First-principles data

formula & space group & system & theory & volume per atom [Å³ per atom] & observed \\
\hline
In6WO12 & R-3 & +1.5% biaxial strain in the (0001) plane & r2SCAN meta-GGA & 12.5 & unstrained In6WO12 (R-3): volume 12.19 Å³/atom (diffraction) \\
TaW$_{2}$Mo$_{2}$C$_{5}$ & P3m1 & - & OFR2 & 10.6 & - \\
AsNbO$_{4}$ & Cmc2$_{1}$ & - & HSE06 hybrid DFT & 13.1 & - \\
Ag$_{4}$SrAs$_{2}$ & R$\bar{3}$m & - & DFT-LDA & 19.4 & - \\
Ba$_{4}$AuGa & P4/mmm & - & HSE06 hybrid DFT & 44.2 & - \\
Bi$_{2}$S$_{2}$Te & C2/m & - & r²SCAN+D3(BJ) & 28.9 & - \\
Fr$_{2}$LuAgI$_{3}$Br$_{3}$ & Fmm2 & - & r2SCAN meta-GGA & 39.6 & - \\
HfSnO & P3m1 & - & r²SCAN+rVV10 & 20.4 & - \\